Computed values

compound	space group	system	theory	remark	result	lab value
Mo16Ni31Ir	Fmm2	-	DFT-PBEsol	-	incompressibility 264 GPa	-
Gd2GeO5	No. 14	-	DFT-r2SCAN	-	average volume per atom 13.7 Å^3/atom	-
Al6Ca4O13	No. 217	-	HSEsol	-	E_f -3.19 eV/atom	-
InZn2AgTe4	No. 82	-	DFT-HSE06	-	calculated smallest valence-to-conduction band separation at the same k-point 1.34 eV	-
LaAgBi2	P4/nmm	-	r2SCAN+rVV10	-	average volume per atom 28.1 Å^3/atom	-
Nb2Te(001) surface	No. 129	-	vdW-DF3-opt2	-	surface formation energy 0.26 J/m^2	-
AgCdGaTe3	Cc	-	G0W0 with spin-orbit coupling	-	calculated Eg 1.06 eV	-
In3Rh2Sc3(10-10) surface	No. 189	-	the study of adsorption in HSE06+D4 (starting from r2SCAN's structures)	-	E_ads(O) from HSE06+D4 -1.92 eV	-
Ru2Sr4O9	No. 150	-	DFT-r2SCAN	-	magnetization M 0.00 μ_B/atom	-
TiAs	P63/mmc	-	DFT-r2SCAN	-	modulus of rigidity 79 GPa; Young modulus 197 GPa	-
Ca3Zn2Sn3	Cmcm	(130) surface	DFT-r2SCAN	-	surface formation energy 0.64 J/m^2	-
bcc V	-	-	DFT-PBEsol	-	calculated Eg 0.00 eV	band gap = 0 eV (a metal, no gap)
EuB2O4	Pbcn	-	DFT-HSE06	-	calculated smallest valence-to-conduction band separation at the same k-point 2.47 eV; volumetric mass density 4.50 g cm⁻³; signed distance to the hull of all other phases (positive above) -8 meV/atom	density = 4.61 g/cm³
CaAs2O6(11-22) surface	No. 162	-	DFT-r2SCAN	-	surface formation energy 0.95 J/m^2	-
Fe13Ge3(110) surface	No. 221	-	DFT-r2SCAN	-	surface formation energy 1.95 J/m^2	-
AgSi29N40	No. 1	-	DFT-r2SCAN	-	maximum on-site magnetic moment 0.22 μB; μ_0M_s 0.00 T; magnetic energy difference ΔE = E_other − EFM (lowest-energy other order) -6 meV per magnetic atom	-
Mo4Nb3Ti2(11-21) surface	No. 164	-	DFT-r2SCAN	-	surface formation energy 2.66 J/m^2	-
CoMnSb2O6	C2/c	(101) surface	r2SCAN+U	with the H2O split	H2O adsorption energy at a metal or metalloid cation site -2.18 eV	-
NiRb2O2(110) surface	No. 139	slab: large	RPBE	relaxed again to an a axis 6% longer than its try's	DFT-RPBE adsorption energy E_ads of H -0.19 eV	-
V2Mo13	P-1	(001) surface	DFT-r2SCAN	-	surface formation energy 3.19 J/m^2	-
Hf8C5	No. 166	-	DFT-r2SCAN	-	E_f -0.87 eV/atom	-
Nb2B	No. 140	-	DFT-r2SCAN	-	E_f -0.51 eV/atom	-
ilmenite-type MnNiO3	-	-	DFT-r2SCAN	-	incompressibility 215 GPa	-
Zr3Ti2Ga3	P63/mcm	(21-30) surface	r2SCAN+rVV10	-	vacuum work function 4.12 eV	-
Ga7Sr8(100) surface	No. 198	-	DFT-r2SCAN	-	vacuum work function 2.38 eV	-
ZnCN2	No. 122	-	G₀W₀@r2SCAN	-	calculated direct–fundamental quasiparticle gap difference (G₀W₀, electron–hole interaction neglected) 0.43 eV	-
Fe5SiB2	I4/mcm	interstitial P	DFT-r2SCAN	-	total magnetic moment of the cell with one extra P atom relative to the pristine cell -2.44 μB	-
ZnBa3O4	No. 62	-	an estimate of Ce³⁺'s light (r2SCAN+U ΔSCF and a learned potential's force constants, scaled to measurement)	-	estimated Ce³⁺ 5d→4f emission energy 2.51 eV	-
Zn7PtO16	No. 148	-	r2SCANh	the magnetic order is undecided	maximum on-site magnetic moment 1.22 μB; μ_0M_s 0.00 T; magnetic energy difference ΔE = E_other − EFM (lowest-energy other order) -1 meV per magnetic atom	-
Al6PdLu17O36	No. 1	-	DFT-r2SCAN	the magnetic order is undecided	magnetization M 0.02 μ_B/atom	-
AlHo3C3(102) surface	No. 62	-	r2SCAN+D4	perhaps lowered by a distortion	surface formation energy 1.78 J/m^2	-
SnCdAg2SeS3	No. 8	-	DFT-r2SCAN	-	volumetric mass density 5.09 g cm⁻³; signed distance to the hull of all other phases (positive above) 7 meV/atom; energy of cohesion 3.12 eV/atom	-